| Crystal | Symmetry | Case | measured | Theory | Remark | Result |
|---|---|---|---|---|---|---|
| Cd<sub>4</sub>SiSe<sub>6</sub> | Cc | Sb<sub>Si</sub> defect, 1 in 4 | - | SevenNet-0+D3(BJ) (machine-learned potential) | - | substitutional energy 1.48 eV |
| HfTiGe(0 0 1) surface | I4/mmm | 7.4 Å film | - | optPBE-vdW | - | work function Φ 3.60 eV |
| UFe2CSi | Cmcm | Ge substituting for Si, 25% Ge | - | rev-vdW-DF2 | - | electronic density of states near the Fermi level (within about 0.4 eV) 1.334 states/eV per atom; degree of spin polarisation around E<sub>F</sub> 17.78 %; net spin magnetization integrated over the cell 3.172 μ_B; largest local spin magnetic moment μ<sub>spin</sub> 0.869 μ_B |
| Ta<sub>3</sub>WMo | C2/m | - | - | SevenNet-0 (machine-learned potential) | - | compression modulus 242 GPa |
| LaRu2GeN | Cmcm | - | - | r2SCAN meta-GGA | - | electronic density of states near the Fermi level (within about 0.2 eV) 0.451 states/eV per atom |
| LiBaInCl6 | P312 | (11-20) surface, 13.1 Å film | - | r²SCAN+SOC | doubtful: it includes the strain energy of another functional's geometry | surface energy γ 0.22 J/m2 |
| SiO<sub>2</sub> | Ibam | - | SiO2 (quartz, P3121): refractive index = 1.553 (at 589.3 nm, 293 K) | r2SCAN meta-GGA | - | strong optical absorption onset E<sub>onset</sub> at 10 μm⁻¹ 8.479 eV; reflectivity R(λ = 589 nm) 4.410 %; index of refraction at 589 nm 1.532; extinction coefficient κ (λ = 589 nm) 0.000; index of refraction at 193 nm 1.659; extinction coefficient κ (λ = 193 nm) 0.000 |
| Ga3NPAs | Cm | Sb substituting for As (site 1 of 2), 1 in 6 | - | r²SCAN+D3(BJ) | - | substitutional energy 1.16 eV |
| BaSrCu<sub>2</sub>Si<sub>2</sub> | P-3m1 | - | - | r2SCAN meta-GGA | - | electronic density of states near the Fermi level (within about 0.2 eV) 0.654 states/eV per atom |
| K2TlFeO4 | No. 82 | Ni(Fe) defect, on 1 of 4 sublattice sites | - | r²SCAN50 | not the ground state | calculated largest E<sub>g</sub> near the Fermi energy 5.490 eV; calculated HOMO-LUMO energy gap ΔE<sub>HL</sub> 5.490 eV; net spin magnetization integrated over the cell 18 μ_B; largest local spin magnetic moment μ<sub>spin</sub> 4.307 μ_B |
| HfNb<sub>2</sub>P(0 1 0) surface | Cmcm | 4.9 Å film | - | GGA-PBEsol | - | surface energy γ 2.42 J/m2 |
| HfTaB4 | P6/mmm | (11-20) surface, 9.3 Å film | - | rMS-RPBEl | - | electronic density of states near the Fermi level (within about 0.2 eV) 0.151 states/eV per atom |
| CsCl-type RhZn(1 1 0) surface | - | 6.3 Å film | - | r²SCAN+SOC | - | electronic density of states near the Fermi level (within about 0.2 eV) 0.816 states/eV per atom |
| Ba<sub>3</sub>Ti<sub>2</sub>MnO<sub>9</sub> | P-3m1 | neutral Mn<sub>Ti</sub> defect, 45-atom cell, from the pure elements | - | r2SCAN meta-GGA | doubtful: the cells may differ in a second way, such as a distortion that only some of them made, so their differences needn't come from the stated change | formation energy 4.53 eV |
| Sr<sub>2</sub>Sb(1 0 0) surface | I4/mmm | 4.9 Å film | - | DFT-LDA | doubtful: the gap is so narrow that the bands may be crossed or inverted | calculated electronic band gap 0.12 eV |
| VW3Cr4 | P4/mmm | (110) surface, 6.3 Å film | - | r²SCAN+rVV10 | - | calculated electronic band gap 0.00 eV |
| BaNiO2 | - | (100)-cut slab, ca. 14 Å thick, outermost oxygen exchanged for selenium | - | HSE06 hybrid DFT | doubtful | calculated electronic band gap 0.51 eV |
| IrRh(1 1 0) surface | Pmmn | 4.4 Å film | - | PET-MAD-S 1.6 (machine-learned potential) | - | surface energy γ 2.53 J/m2 |
| YInSe3 | P21/m | (100) surface, 7.0 Å film | - | r2SCAN meta-GGA | - | ionisation energy 5.90 eV |
| NaCN | Pnma | - | - | GGA-PBEsol | - | cell volume per atom 26.3 A^3/atom |
| Rb<sub>2</sub>MoO<sub>2</sub>S<sub>2</sub> | C2/c | - | - | HSE06 hybrid DFT | - | calculated electronic band gap 3.23 eV |
| KTaN<sub>2</sub>(1 1 0) surface | I-42d | 4.1 Å film | bulk KTaN2 (Pbca): band gap = 2.5 eV (powder, diffuse reflectance) | SCAN+rVV10 | - | calculated electronic band gap 1.12 eV |
| CdAs<sub>2</sub>(1 0 0) surface | Pna2<sub>1</sub> | 10.3 Å film | bulk CdAs2 (I4122): band gap = 1.0 eV (approximate value, crystalline) | mBEEF | - | calculated electronic band gap 1.38 eV |
| durangite (NaAlAsO<sub>4</sub>F) | - | - | - | N12-SX | - | calculated direct band gap 6.228 eV |
| RbK2H2F | No. 139 | neutral Va(H), 30-site supercell | - | r2SCAN meta-GGA | - | calculated largest E<sub>g</sub> near the Fermi energy 2.486 eV; calculated HOMO-LUMO energy gap ΔE<sub>HL</sub> 1.047 eV |
| TaRu<sub>3</sub> | P6<sub>3</sub>/mmc | - | - | HSEsol | - | calculated electronic band gap 0.00 eV |
| Ti<sub>3</sub>TaIn<sub>2</sub>C<sub>2</sub> | P3m1 | Zr<sub>Ta</sub> defect, 1 in 4 | - | vdW-DF2 | doubtful: it includes the strain energy of another functional's geometry | substitutional energy -0.62 eV |
| Sr<sub>3</sub>Bi<sub>2</sub>S<sub>4</sub>Te<sub>2</sub> | R-3m | K<sub>Sr</sub> defect (site 2 of 2), 1 in 9 | - | r²SCAN+D3(BJ) | - | lattice parameter a 4.250 angstrom; cell parameter along the c axis 61.69 angstrom; ⟨d⟩ from the doped site to its 6 NNs 3.139 angstrom; volumetric strain based on volume per atom -0.657 % |
| ordered LaP<sub>0.8</sub>Sb<sub>0.2</sub> | C2/m | - | - | r²SCAN+SOC | - | electronic density of states near the Fermi level (within about 0.4 eV) 0.126 states/eV per atom |
| MgCu<sub>2</sub>Zn<sub>4</sub> | I4/mmm | - | - | HSE06 hybrid DFT | doubtful: it includes the strain energy of another functional's geometry | formation energy per atom -0.05 eV per atom |
| Ti<sub>2</sub>AgAl<sub>3</sub>(11-20) surface | P3m1 | 4.4 Å film | - | GGA-PBEsol | - | electronic density of states near the Fermi level (within about 0.2 eV) 0.874 states/eV per atom |
| YNiAl<sub>3</sub>(0 0 1) surface | Pnma | 15.8 Å film | - | GGA-PBEsol | - | work function Φ 3.03 eV |